We ran Stillinger-Weber (force field) on Zn₃Se₂Te [P6₃mc, #186] and found that its C44 is 25.50 GPa and its Poisson's ratio from the Hill-averaged bulk and shear moduli is 0.316.
We ran MACE-MPA-0 (machine-learned potential) on ScIn4N5 [I4/m] and found that its C44 is 109.7 GPa, its Poisson's ratio from the Hill-averaged bulk and shear moduli is 0.273, its polycrystalline longitudinal elastic wave velocity v_l is 6.284 km/s, its transverse elastic wave velocity in the polycrystal is 3.511 km/s and its Θ_D (elastic) is 498.7 K.
When V₄Pd₃ [P6/mmm, #191] is calculated with MACE-MPA-0 (machine-learned potential), the C44 is 47.84 GPa, the Γ-point frequency of the computational cell's topmost phonon branch is 328.7 cm^-1, the Poisson's ratio from the Hill-averaged bulk and shear moduli is 0.303, the polycrystalline longitudinal elastic wave velocity v_l is 5.676 km/s, the transverse elastic wave velocity in the polycrystal is 3.018 km/s and the Θ_D (elastic) is 409.8 K.
We ran PET-MAD-S 1.6 (machine-learned potential) on Ba₂CuZn₇ [P4̄m2, #115] (remark: doubtful: it relaxed to a cell whose proportions differ from the given one's by over 8%) and found that its C44 is 24.30 GPa and its Poisson's ratio from the Hill-averaged bulk and shear moduli is 0.319.
We ran MACE-MPA-0 (machine-learned potential) on LaIrRhAs₂ [P4/nmm, #129] and found that its C44 is 45.76 GPa, its Poisson's ratio from the Hill-averaged bulk and shear moduli is 0.354, its polycrystalline longitudinal elastic wave velocity v_l is 4.278 km/s, its transverse elastic wave velocity in the polycrystal is 2.033 km/s and its Θ_D (elastic) is 254.8 K.
We ran MACE-MPA-0 (machine-learned potential) on BaIrGeO₆ [P312, #149] (remark: not the ground state) and found that its C44 is 30.61 GPa, its Poisson's ratio from the Hill-averaged bulk and shear moduli is 0.341, its polycrystalline longitudinal elastic wave velocity v_l is 4.600 km/s, its transverse elastic wave velocity in the polycrystal is 2.261 km/s and its Θ_D (elastic) is 304.7 K.
We ran SevenNet-0 (machine-learned potential) on AuAgCuIn [P3m1, #156] and found that its C44 is 17.08 GPa, its Poisson's ratio from the Hill-averaged bulk and shear moduli is 0.426, its polycrystalline longitudinal elastic wave velocity v_l is 2.993 km/s, its transverse elastic wave velocity in the polycrystal is 1.075 km/s and its Θ_D (elastic) is 139.0 K.
When Fe₃Co₄Ge₂ [P3̄m1, #164] is calculated with PET-OMat-S (machine-learned potential), the C44 is 66.19 GPa, the Poisson's ratio from the Hill-averaged bulk and shear moduli is 0.310, the polycrystalline longitudinal elastic wave velocity v_l is 5.566 km/s, the transverse elastic wave velocity in the polycrystal is 2.922 km/s and the Θ_D (elastic) is 428.6 K.
We ran DFT (PBEsol) on PbSnSSe [R3̄m, #166] and found that its C44 is 50.71 GPa, its Poisson's ratio from the Hill-averaged bulk and shear moduli is 0.263, its polycrystalline longitudinal elastic wave velocity v_l is 3.784 km/s, its transverse elastic wave velocity in the polycrystal is 2.146 km/s and its Θ_D (elastic) is 239.9 K.
When MgZr₂Pt [P4mm, #99] is calculated with PET-OMAD-S (machine-learned potential), the C44 is 70.07 GPa, the Poisson's ratio from the Hill-averaged bulk and shear moduli is 0.292, the polycrystalline longitudinal elastic wave velocity v_l is 4.203 km/s, the transverse elastic wave velocity in the polycrystal is 2.277 km/s and the Θ_D (elastic) is 281.3 K.
When Y₄AuCu₂Zn [R3̄m, #166] is calculated with PET-OMAD-S (machine-learned potential), the C44 is 30.50 GPa, the Poisson's ratio from the Hill-averaged bulk and shear moduli is 0.311, the polycrystalline longitudinal elastic wave velocity v_l is 4.011 km/s, the transverse elastic wave velocity in the polycrystal is 2.102 km/s and the Θ_D (elastic) is 253.0 K.
When Fe5Ir4 [I4/mmm] is calculated with MACE-MPA-0 (machine-learned potential), the C44 is 145.7 GPa, the Poisson's ratio from the Hill-averaged bulk and shear moduli is 0.273, the polycrystalline longitudinal elastic wave velocity v_l is 4.764 km/s, the transverse elastic wave velocity in the polycrystal is 2.662 km/s and the Θ_D (elastic) is 374.6 K.
We ran PET-OMat-S (machine-learned potential) on TlCoBiCl₆ [P312, #149] and found that its C44 is 5.68 GPa, its Poisson's ratio from the Hill-averaged bulk and shear moduli is 0.334, its polycrystalline longitudinal elastic wave velocity v_l is 2.466 km/s, its transverse elastic wave velocity in the polycrystal is 1.231 km/s and its Θ_D (elastic) is 130.2 K.
When Mg₂Cd₃S₄Te [R3m, #160] is calculated with PET-OMat-S (machine-learned potential), the C44 is 12.85 GPa, the Poisson's ratio from the Hill-averaged bulk and shear moduli is 0.348, the polycrystalline longitudinal elastic wave velocity v_l is 4.191 km/s, the transverse elastic wave velocity in the polycrystal is 2.021 km/s and the Θ_D (elastic) is 225.5 K.
We ran PET-OMat-S (machine-learned potential) on V2Fe3Al [P4/mmm] and found that its C44 is 98.54 GPa, its Poisson's ratio from the Hill-averaged bulk and shear moduli is 0.287, its polycrystalline longitudinal elastic wave velocity v_l is 6.653 km/s, its transverse elastic wave velocity in the polycrystal is 3.635 km/s and its Θ_D (elastic) is 530.5 K.
We ran PET-MAD-S 1.6 (machine-learned potential) on V3W3N4 [P4mm] and found that its C44 is 105.8 GPa, its Poisson's ratio from the Hill-averaged bulk and shear moduli is 0.307, its polycrystalline longitudinal elastic wave velocity v_l is 6.165 km/s, its transverse elastic wave velocity in the polycrystal is 3.255 km/s and its Θ_D (elastic) is 495.8 K.
We ran CHGNet 0.3.0 (machine-learned potential) on wurtzite cadmium oxide [P6₃mc, #186] and found that its C44 is 18.73 GPa, its Poisson's ratio from the Hill-averaged bulk and shear moduli is 0.422, its polycrystalline longitudinal elastic wave velocity v_l is 4.264 km/s, its transverse elastic wave velocity in the polycrystal is 1.562 km/s and its Θ_D (elastic) is 205.0 K. In the lab, CdO (cubic, Fm-3m) shows a Debye temperature of 415 K.
We ran SevenNet-0 (machine-learned potential) on TiNbCN [I4₁md, #109] and found that its C44 is 97.73 GPa, its Poisson's ratio from the Hill-averaged bulk and shear moduli is 0.287, its polycrystalline longitudinal elastic wave velocity v_l is 8.380 km/s, its transverse elastic wave velocity in the polycrystal is 4.583 km/s and its Θ_D (elastic) is 692.6 K. When TiNbCN (alloy, Fm-3m) is measured, the Poisson's ratio is 0.22 (sound velocity).
We ran PET-OMat-S (machine-learned potential) on BaSrAu4 [P6/mmm] and found that its C44 is 17.27 GPa, its Poisson's ratio from the Hill-averaged bulk and shear moduli is 0.362, its polycrystalline longitudinal elastic wave velocity v_l is 2.522 km/s, its transverse elastic wave velocity in the polycrystal is 1.174 km/s and its Θ_D (elastic) is 129.9 K.
When Zr2Ti2CrN5 [I4/mmm] is calculated with MACE-MPA-0 (machine-learned potential), the C44 is 89.80 GPa, the Poisson's ratio from the Hill-averaged bulk and shear moduli is 0.297, the polycrystalline longitudinal elastic wave velocity v_l is 8.105 km/s, the transverse elastic wave velocity in the polycrystal is 4.359 km/s and the Θ_D (elastic) is 657.4 K.
When Ag2HgGeSe4 [I-42m] is calculated with DFT (PBEsol), the C44 is 21.14 GPa, the Poisson's ratio from the Hill-averaged bulk and shear moduli is 0.381, the polycrystalline longitudinal elastic wave velocity v_l is 3.423 km/s, the transverse elastic wave velocity in the polycrystal is 1.502 km/s and the Θ_D (elastic) is 170.8 K.
We ran DFT (PBEsol) on Sr₂SbBr [I4₁/amd, #141] and found that its C44 is 12.00 GPa, its Poisson's ratio from the Hill-averaged bulk and shear moduli is 0.240, its polycrystalline longitudinal elastic wave velocity v_l is 3.377 km/s, its transverse elastic wave velocity in the polycrystal is 1.975 km/s, its Θ_D (elastic) is 199.5 K and its directionally averaged hole effective mass (harmonic mean) is 0.337 m0.
We ran vdW-DF3-opt1 on Cs2SnF6 [Fm-3m] and found that its C44 is 7.24 GPa and its Poisson's ratio from the Hill-averaged bulk and shear moduli is 0.338.
When TiAuAl [I4mm, #107] is calculated with PET-MAD-S 1.6 (machine-learned potential), the C44 is 79.84 GPa, the Poisson's ratio from the Hill-averaged bulk and shear moduli is 0.315, the polycrystalline longitudinal elastic wave velocity v_l is 4.530 km/s, the transverse elastic wave velocity in the polycrystal is 2.354 km/s and the Θ_D (elastic) is 309.5 K.